Simulation summary

According to GFN1-xTB (tight binding), NbWS₄ (P6̄m2, no. 187) (+1% isotropic strain within the (0001) plane) has an average volume per atom of 17.1 Å3/atom.
According to GFN1-xTB (tight binding), ordered Sn₀.₅Ge₀.₅ (Imm2, no. 44) (+1.2% strain applied along the [010] axis) has an average volume per atom of 28.4 Å3/atom.
According to PET-OMat-S+D3(BJ) (machine-learned potential), LaAsO4 (I41/amd) has an average volume per atom of 15.1 Å3/atom.
According to DFT-PBEsol, Ag2CuSn (Pmm2) (-1.6% biaxial strain in the (001) plane) has an average volume per atom of 16.7 Å3/atom.
At the MACE-MPA-0 (machine-learned potential) level, ScGaAlN₃ (I4mm, no. 107) (-1.5% strain applied along the [110] axis) shows an average volume per atom of 10.1 Å3/atom.
At the GFN1-xTB (tight binding) level, Co3PdSi4 (R3) (at 8 GPa) shows an average volume per atom of 11.8 Å3/atom.
According to PET-OMat-S (machine-learned potential), MgScLuO₄ (Aem2, no. 39) (pressure: 6 GPa) has an average volume per atom of 11.3 Å3/atom.
At the DFT (LDA) level, YAgSTe (Pmm2, no. 25) (-1% isotropic strain within the (001) plane) shows an average volume per atom of 23.6 Å3/atom.
At the MACE-MPA-0 (machine-learned potential) level, In2SeS (Pmn21) shows an average volume per atom of 27.0 Å3/atom.
According to PET-OMAD-S (machine-learned potential), ScHfMo₂Ga₂ (Amm2, no. 38) has an average volume per atom of 17.1 Å3/atom.
When PbZrO3 (Pbam) is measured, the volume is 14.27 Å³/atom (100 K, diffraction). At the DFT-PBEsol level, cubic PbZrO3 (Pm-3m) shows an average volume per atom of 14.2 Å3/atom.
According to DFT-r2SCAN, ordered Nb₀.₂₅Ta₀.₇₅Si (Pmmm, no. 47) (pressure: 20 GPa) has an average volume per atom of 14.3 Å3/atom.
As measured, CdS (F-43m) has a volume of 24.81 Å³/atom (diffraction). At the PET-OMAD-S (machine-learned potential) level, zinc-blende CdS (F-43m) shows an average volume per atom of 24.7 Å3/atom.
At the PET-OMat-S (machine-learned potential) level, GeSn7 (P-43m) (-0.8% uniaxial strain along [110]) shows an average volume per atom of 35.0 Å3/atom.
At the MACE-MPA-0 (machine-learned potential) level, CdSiCTe (P3m1, no. 156) shows an average volume per atom of 22.3 Å3/atom.
As measured, unstrained MoN (P63mc) has a volume of 10.01 Å³/atom (diffraction). At the DFT (LDA) level, delta-molybdenum mononitride (P6₃mc, no. 186) (+0.75% isotropic strain within the (0001) plane) shows an average volume per atom of 9.8 Å3/atom.